Computed values

According to PBEsol, LaYSc₂O₆ [Fm3̄m] has a direction-averaged hole mass m_h (harmonic mean) of 0.688 m_e.
At the EAM (force field) level, Ni₂Cu₃Al [Pm] (ε_biax = -1.2% in the (001) plane) shows an average volume per atom of 12.0 Å3/atom.
In the lab, SnO2 (P42/mnm) shows a volume of 11.92 Å³/atom (diffraction). At the PBE level, rutile tin dioxide shows an average volume per atom of 12.8 Å3/atom.
At the PBE level, C15 SrIr₂ (under uniaxial strain of -1.2% in the [111] direction) (remark: doubtful: the average over energy may be far from the value at the Fermi level itself, and can even change the other way) shows an average DOS within approximately ±0.2 eV of the Fermi level of 1.056 states/eV per atom.
According to PBE+U, MnBPO₅ [P3₁21] has a calculated gap between occupied and unoccupied bands at the sampled k-points (may overestimate the band gap, reported as 0 below 0.1 eV) of 4.16 eV.
At the r²SCAN+D3(BJ) level, GaB₃N₃P [Pmm2] shows a calculated density of 3.101 g cm⁻³, a mean NN distance of 1.546 Å, a cell parameter a of 2.801 Å, a cell length b of 6.640 Å, a unit-cell edge length c of 5.042 Å and a mean distance d_avg of the 3 nearest atoms from the Ga site of 1.805 Å.
As measured, unstrained PbF2 (Fm-3m) has a volume of 18.02 Å³/atom (diffraction). According to PBEsol, PbF2 [Fm-3m] (+2.4% biaxial strain in the (001) plane) has an average volume per atom of 17.0 Å3/atom.
According to PBE, Mn₂RhCo₅B₂ [P4/mbm] has a max. atomic spin moment m_s of 3.380 μB.
According to PBEsol, WSiC₂ [P3m1] (sheared by +1.5% between the [112̄0] and [11̄00] axes) has an average DOS within approximately ±0.2 eV of the Fermi level of 0.394 states/eV per atom, a total energy per atom referenced to zero strain of 0.876 meV/atom and a shearing stress of 1.714 GPa.
At the vdW-DF-cx level, Zr2InC MAX phase [P63/mmc] (-1.5% biaxial strain in the (0001) plane) shows an average DOS within approximately ±0.2 eV of the Fermi level of 0.290 states/eV per atom.
Experimentally, unstrained MnFeAl2 (alloy, Pm-3m) has a saturation moment per atom of 0.44 μB (2 K, SQUID). At the PBE level, MnFeAl2 [P4/mmm] (-1.5% uniaxial strain along [100]) shows a net magnetization of 0.62 μ_B/atom.
According to PET-OMat-S (machine-learned potential), Au₄Cu₅Sn₃ [P3m1] has an E_f of 0.04 eV atom⁻¹.
At the r²SCAN level, Zr2AsN2 [I4/mmm] (at 2 GPa) shows a cell parameter a of 3.655 Å, a unit-cell edge length c of 12.11 Å, a calculated density of 5.861 g cm⁻³ and a mean NN distance of 2.330 Å.
At the PET-OMat-S (machine-learned potential) level, ordered Sn₀.₄Ge₀.₆ [R3̄m] (ε_biax = -0.8% in the (0001) plane) shows a total energy per atom referenced to zero strain of 1.263 meV/atom and a mean in-plane stress σ_∥ (positive = tensile) of -0.891 GPa.
In the lab, WSnO4 (Pnna) shows a volume of 13.65 Å³/atom (diffraction). According to MACE-MPA-0 (machine-learned potential), WSnO₄ [P4/mmm] has an average volume per atom of 10.8 Å3/atom.
According to rev-vdW-DF2, Ga₂Se₂Te [R3m] (at the lattice parameters of Sb₂Se₂Te) has a calculated energy gap of 0.00 eV.
According to PBE, Cs₂PbCdCl₆ [P4/mmm] (ε_biax = +1% in the (001) plane) has a calculated energy gap of 1.23 eV.
At the LDA level, VSe (vanadium monoselenide) [P6₃mc] (remark: doubtful: it includes the strain energy of another functional's geometry) shows a ΔE relative to the B1 phase of 180.6 meV/atom.
As measured, Mg0.25Zn0.75O (alloy, P63mc) has a band gap of 3.83 eV (film, optical absorption). At the WC level, ordered Mg₀.₂₅Zn₀.₇₅O [P3m1] (uniaxial [11̄00] strain of +1.6%, laterally clamped) shows a calculated E_g^dir of 1.299 eV.
When unstrained GeSe (Pnma) is measured, the band gap is 1.0 eV (single crystal, optical absorption). At the GW (G0W0@PBEsol) level, α-GeSe [Pnma] (-4.5% uniaxial strain along [001], other dimensions held) shows a calculated energy gap of 0.33 eV.
According to r²SCAN, AgNiPdSn [P3m1] (remark: doubtful) has an average DOS within approximately ±0.2 eV of the Fermi level of 0.553 states/eV per atom.
At the r²SCAN level, Ti₃Co₃Ge₂Si [P6̄] (under uniaxial strain of +2.4% in the [11̄00] direction) shows an average volume per atom of 13.4 Å3/atom.
At the RPBE+D3 level, InBi (indium bismuthide) [Pmmn] (ε_biax = -3% in the (001) plane) (remark: doubtful) shows an average electron speed at the Fermi level of 9.474 10⁵ m/s.
At the PET-MAD-S 1.6 (machine-learned potential) level, WZr3Si4 [Pm] shows a wavenumber of the lowest-lying optical phonon at the Brillouin zone centre (negative if imaginary) of 112.7 cm^-1.
When FeP (Pnma) is measured, the volume is 11.80 Å³/atom (diffraction). According to LDA, MnP-type iron monophosphide has an average volume per atom of 10.8 Å3/atom.
According to PBE, WCr₃O₈ [Pm] has an average volume per atom of 11.3 Å3/atom.
At the GFN1-xTB (tight binding) level, CuPt-ordered In₀.₅Ga₀.₅P shows an average volume per atom of 24.1 Å3/atom.
At the PBE level, WCrO6 [P4/n] shows an average volume per atom of 14.2 Å3/atom.
According to vdW-DF2, SnWO₅ [Pmn2₁] has a direction-averaged hole mass m_h (harmonic mean) of 2.654 m_e.
At the r²SCAN+rVV10 level, NaZn2Ge2 [I4/mmm] shows an average DOS within approximately ±0.2 eV of the Fermi level of 0.185 states/eV per atom.
According to MACE-MPA-0 (machine-learned potential), V₂MoRu [Fm3̄m] (at 4.5 GPa) (remark: without LO-TO splitting) has a top zone-centre optical mode of 261 cm^-1.
At the r²SCAN level, Ti₆GaBSb [P6̄] (at 8 GPa) shows an average DOS within approximately ±0.2 eV of the Fermi level of 0.562 states/eV per atom.